r2SCAN run on Sm2Co5Ga2 (space group R-3m), (01-18) surface finished: surface energy γ = 1.6 J/m^2
r2SCAN run on C40 titanium disilicide (space group P6_222), isolated Rh solute atom finished: solution enthalpy ΔH_sol of rhodium = -1.37 eV, Rh solution enthalpy at saturation = 0.35 eV, volume change per Rh solute atom = -4.8 Å3
r2SCAN run on orthorhombic Rh16W7O42(SO6) (space group Fmmm) finished: heat of formation = -1.4 eV per atom
r2SCANh run on monoclinic In15IrSe16S8 (space group Cm) finished: mass density = 4.25 g cm⁻³, E_hull (compound itself excluded from the hull) = 107 meV/atom
r2SCAN run on trigonal Ti5N4 (space group P-3m1), neutral vacancy on the N sublattice, N-rich finished: ΔEf = 3.0 eV
r2SCAN run on hexagonal HfVB4 (space group P6/mmm) finished: mass density = 8.55 g cm⁻³, E_hull (compound itself excluded from the hull) = 41 meV/atom, cohesion energy = 6.85 eV per atom, D(EF) = 0.30 per eV per atom
r2SCAN run on rock salt hafnium(IV) carbide finished: heat of formation = -1.1 eV per atom; vs experimental value: formation enthalpy = -230.1 kJ/mol (298 K)
r2SCAN+rVV10 run on Rb4BeP2 (space group R-3m) finished: bulk modulus B = 18 GPa
r2SCAN+rVV10 run on monoclinic BaAs3 (space group C2/m) finished: calculated energy band gap = 0.0 eV
r2SCAN+rVV10, against HSE06's band edges run on tetragonal Tl2HgSiSe4 (space group I-42m), As incorporated on the Se sublattice finished: deepest defect transition level, from the nearer of the VBM and CBM = 0.43 eV, acceptor ionization energy = 0.43 eV
a hybrid's calculation of manganese's light (HSE06 ΔSCF on r2SCAN+U's structure, scaled to measurement) run on RbKZnI4 (space group P21/m) finished: luminescence energy of divalent manganese = 2.193 eV
r2SCAN+rVV10, for its lowest face run on Li4Sr3La5O12 (space group Pm) finished: γs = 0.90 J/m^2, Φ = 2.47 eV